Calculated properties

r²SCAN+U run on potassium permanganate (KMnO4) (Pnma) finished: volume = 16 Å³ per atom [expt.: volume = 16.20 Å³/atom (diffraction)]
r2SCAN run on TiPt8 (I4/mmm) finished: energy of formation = -0.5 eV per atom
r²SCAN+rVV10 run on ordered Mg0.5Cd0.5Se (P-4m2) finished: energy of formation = -1.1 eV per atom
r2SCAN run on FeCo2 (P4/mmm) finished: bulk modulus = 200 GPa